Simulation summary

ZrSnS3 (Pnma); DFT (PBE); formation energy from the elements: -1.13 eV/atom
CsCl-type FNa; r2SCAN meta-GGA; formation energy from the elements: -2.81 eV/atom [observed: FNa (Fm-3m): formation enthalpy = -573.65 kJ/mol (298.15 K)]
Ni6Ga2B (Fm-3m); DFT (PBE); formation energy from the elements: -0.33 eV/atom
CuAlS2 (P3m1); HSE06 hybrid DFT; formation energy from the elements: -0.86 eV/atom
Mg7Al2O10 (P-1); r²SCANh; formation energy from the elements: -3.05 eV/atom
N5SiTh2Y (P-4c2, no. 116); r2SCAN meta-GGA; formation energy from the elements: -1.76 eV/atom
BaS4SnSr (P2_1/m, no. 11); r²SCAN+rVV10; formation energy from the elements: -1.67 eV/atom
Cu2O5Sr3 (Immm, no. 71); r2SCAN meta-GGA; formation energy from the elements: -2.16 eV/atom
half-Heusler TiPdSn (F-43m); HSE06 hybrid DFT; formation energy from the elements: -0.68 eV/atom
Fe3O12Sr3W2 (C2, no. 5); r²SCAN+U; formation energy from the elements: -2.42 eV/atom
AuRbSe (Cmcm, no. 63); DFT (PBE); formation energy from the elements: -0.76 eV/atom
PbSb2Te4 (R-3m, no. 166); r²SCAN+rVV10; formation energy from the elements: -0.23 eV/atom
CoGaHf (P-62m, no. 189); r2SCAN meta-GGA; formation energy from the elements: -0.51 eV/atom
CuLaPt (P-62m, no. 189); r2SCAN meta-GGA; formation energy from the elements: -0.77 eV/atom
Cu4O4Si (I-4m2, no. 119); r2SCAN meta-GGA; formation energy from the elements: -1.21 eV/atom
hexagonal antiperovskite Ba3NSb; HSE06 hybrid DFT; formation energy from the elements: -0.95 eV/atom
La4Ni3 (I-43d); DFT (PBEsol); formation energy from the elements: -0.21 eV/atom
KSb (C222_1, no. 20); HSEsol; formation energy from the elements: -0.43 eV/atom [observed: KSb (P21/c): formation enthalpy = -83 kJ/mol (298 K, thermochemical tables)]
Br2Fe2O5Sr3 (I4/mmm, no. 139); DFT (PBE); formation energy from the elements: -2.09 eV/atom
CaCo4LaZn6 (Cmmm, no. 65); r2SCAN meta-GGA; formation energy from the elements: -0.09 eV/atom
Bi2Ca6Ge (P-62m, no. 189); r²SCAN+rVV10; formation energy from the elements: -0.81 eV/atom
Li3OF (R-3m); r2SCAN meta-GGA; formation energy from the elements: -2.42 eV/atom
Tl2Sn2S5 (C2/c); DFT (PBE); formation energy from the elements: -0.40 eV/atom
Ca2O6SrTe (P-1, no. 2); r2SCAN meta-GGA; formation energy from the elements: -2.61 eV/atom
Na4Fe3O8 (R-3m); r²SCAN+U; formation energy from the elements: -1.49 eV/atom
CsNiSn2O6 (C2/m); r2SCAN meta-GGA; formation energy from the elements: -1.63 eV/atom
Fe5Mn3Sc2Ti2 (P-6m2, no. 187); r2SCAN meta-GGA; formation energy from the elements: -0.13 eV/atom
Cs2PdI6 (Fm-3m); r2SCAN meta-GGA; formation energy from the elements: -0.94 eV/atom
AgBr2Cs (Cmcm, no. 63); r2SCAN meta-GGA; formation energy from the elements: -1.25 eV/atom
Lu4O14ReV3 (R-3m, no. 166); PBE0; formation energy from the elements: -2.98 eV/atom
EuHgPb (P63mc); r2SCAN meta-GGA; formation energy from the elements: -0.58 eV/atom
Cu2Se4SnZn (I-42m, no. 121); r2SCAN meta-GGA; formation energy from the elements: -0.47 eV/atom [observed: Cu2Se4SnZn (I-4): formation enthalpy = -391.91 kJ/mol, or -0.50773 eV/atom (298 K, calorimetry from elements)]